formula	space group	case	functional	remark	result	lab value
Ag₂CdSiS₃Te	Cm	+1.6% biaxial strain in the (001) plane	DFT (PBEsol)	-	theoretical energy band gap 0.46 eV	-
hexaindium heptasulfide	P2₁/m	-0.75% biaxial strain in the (001) plane	HSE06 hybrid DFT	-	theoretical energy band gap 0.81 eV	unstrained In6S7 (P21/m): band gap 0.93 eV (optical band-edge spectroscopy)
L12-ordered Au₃Cu	-	-	DFT (PBEsol)	doubtful	density of states within about 0.2 eV of the Fermi energy 0.319 states/eV per atom	-
W2ZnC	R-3m	-	DFT (PBEsol)	-	formation enthalpy 0.15 eV atom⁻¹	-
AgHg₂GaSe₂S₂	P1	-	r2SCAN meta-GGA	-	theoretical smallest direct gap 0.298 eV	-
Pb₂Mg₂S₃Se	R3m	-	GW (G0W0 from r²SCAN)	-	theoretical energy band gap 1.39 eV	-
KZr₃O₆	Cm	-	DFT (PBEsol)	-	mean atomic volume 13.3 Å^3/atom	-
Nb2GaSn3	Fdd2	-	HISS+SOC	-	density of states within about 0.4 eV of the Fermi energy 0.367 states/eV per atom	-